First-principles data

Compound & Space group & Case & Method & Remark & Result & measured \\
\hline
InGa2N3 & P6_3/mcm, hexagonal & - & r²SCAN+rVV10 & - & electron effective mass m* 0.15 m_0 & - \\
AuCuGa2O4 & P-6m2 & - & DFT-r2SCAN & - & calculated smallest valence-to-conduction band gap at the same k-point 1.833 eV & - \\
fluorite-type CoSi2 & - & at a pressure of 6 GPa & DFT-PBEsol & - & average volume per atom 12.1 Å³/atom & CoSi2 (Fm-3m) at ambient pressure: volume = 12.87 Å³/atom (diffraction) \\
2H-WSe2 & - & under biaxial strain of -2.4% in the (0001) plane & PET-OMat-S+D3(BJ) (machine-learned potential) & - & lowest optical phonon frequency at Γ (imaginary shown as negative) 21.83 cm-1 & - \\
chalcopyrite MgSiN2 & - & at a pressure of 5 GPa & HSE06@PBE & - & calculated smallest valence-to-conduction band gap at the same k-point 4.977 eV & MgSiN2 (Pna21): smallest direct gap = 6.35 eV (film, optical transmittance) \\
LaCu3Pt2 & P6/mmm, hexagonal & uniaxial [1-100] strain of +0.8% & DFT-PBEsol & - & N(E) within ~0.2 eV of EF 0.276 states/eV per atom; energy difference ΔE with respect to the unstrained lattice 0.372 meV atom⁻¹; uniaxial stress (+ tensile, − compressive) 1.146 GPa & - \\
YSc2Al3N6 & Cm, monoclinic & - & DFT-PBEsol & doubtful & orientationally averaged effective hole mass (harmonic average) 2.799 m_0 & - \\
Na3ScF2I4 & I4/mmm, tetragonal & - & DFT-r2SCAN & - & calculated smallest valence-to-conduction band gap at the same k-point 3.104 eV & - \\
La2ScAlO6 & R-3 & - & SCAN & doubtful & electron effective mass m* 2.41 m_0 & - \\
MnSiN2 & Pna2_1, orthorhombic & - & LAK & - & maximum site-projected spin moment 4.293 μ_B & - \\
TaMoS4 & - & sheet, +3% biaxial strain in its plane & DFT-PBEsol & - & average nearest-neighbour interatomic distance 2.434 Å; thickness between the outermost atoms 3.050 Å; shortest S–neighbor distance in the first coordination shell 2.429 Å; maximum first-shell bond length around sulfur 2.474 Å & - \\
wurtzite InN & P6_3mc, hexagonal & - & LAK & - & calculated smallest valence-to-conduction band gap at the same k-point 0.405 eV & band gap = 0.7 eV (approximate) \\
CaSnMoO6 & P312 & - & DFT-r2SCAN & - & calculated smallest valence-to-conduction band gap at the same k-point 2.588 eV & - \\
PdNiGe2 & Pmn2_1, orthorhombic & - & DFT (LDA) & - & N(E) within ~0.2 eV of EF 0.310 states/eV per atom & - \\
Co5Pd & Amm2, orthorhombic & - & MEAM (force field) & without LO-TO splitting & maximum zone-center phonon frequency (no LO-TO splitting) 336 cm-1 & - \\
Au3Cu3Sn2 & P-6m2 & - & DFT-PBE & - & average volume per atom 17.6 Å³/atom & - \\
hexagonal WN & P-6m2, hexagonal & - & DFT-PBE & - & average volume per atom 10.4 Å³/atom & volume = 10.23 Å³/atom (diffraction) \\
MnFeSb & P-62m & on the lattice of MnFeAs & DFT (LDA) & - & net magnetic moment μ 1.37 Bohr magnetons per atom & - \\
LiMn2S4 & Fd-3m, cubic & uniaxial [110] strain of -2.25%, laterally clamped & DFT-PBE & - & average nearest-neighbour interatomic distance 2.320 Å; shortest S–neighbor distance in the first coordination shell 2.314 Å; maximum first-shell bond length around sulfur 2.341 Å & - \\
Li2TaNbO6 & Amm2, orthorhombic & under biaxial strain of +1.5% in the (100) plane & DFT-PBE & - & orientationally averaged effective hole mass (harmonic average) 3.572 m_0; energy difference ΔE with respect to the unstrained lattice 1.765 meV atom⁻¹; average in-plane normal stress (+ tensile, − compressive) 1.526 GPa & - \\
SnGeO2 & P4/nmm, tetragonal & under biaxial strain of +1.5% in the (001) plane & DFT (LDA) & without LO-TO splitting & maximum zone-center phonon frequency (no LO-TO splitting) 538 cm-1 & - \\
In2AlGaAs4 & P3m1, trigonal & - & DFT-HSE06 & - & calculated smallest valence-to-conduction band gap at the same k-point 0.823 eV & - \\
MnP & Pnma, orthorhombic & at the lattice parameters of MnAs & DFT-PBEsol & - & net magnetic moment μ 0.80 Bohr magnetons per atom & unstrained MnP (Pnma): saturation moment per atom = 0.6 μB \\
TiMoN2 & P-6m2, hexagonal & - & PET-OMAD-S (machine-learned potential) & - & incompressibility 297 GPa & - \\
Cd3SSe2 & Immm, orthorhombic & - & DFT-PBEsol & - & heat of formation -0.48 eV atom⁻¹ & - \\
TlBi & Pm-3m, cubic & at a pressure of 0.5 GPa & PET-OMAD-S (machine-learned potential) & - & average volume per atom 29.1 Å³/atom & - \\
Sr2Ga3Al5 & P2, monoclinic & uniaxial [001] strain of -2.4% & optB88-vdW & - & N(E) within ~0.2 eV of EF 0.214 states/eV per atom & - \\
SnO2 & P6_3/mmc, hexagonal & - & DFT-PBEsol & - & average volume per atom 28.8 Å³/atom & SnO2 (P42/mnm): volume = 11.91 Å³/atom (diffraction) \\
ScNbPb2F6 & Amm2 & - & DFT (LDA) & doubtful & N(E) within ~0.2 eV of EF 0.477 states/eV per atom & - \\
ZnIn2SnO6 & P-6m2 & at 10 GPa & DFT (LDA) & - & calculated bandgap energy 0.00 eV & - \\
InAl4GaN6 & P3m1 & - & PET-OMat-S (machine-learned potential) & - & average volume per atom 11.7 Å³/atom & - \\
CdMnZnS3 & Imm2, orthorhombic & - & DFT-PBEsol & not the ground state & orientationally averaged effective hole mass (harmonic average) 0.327 m_0; maximum site-projected spin moment 4.236 μ_B & - \\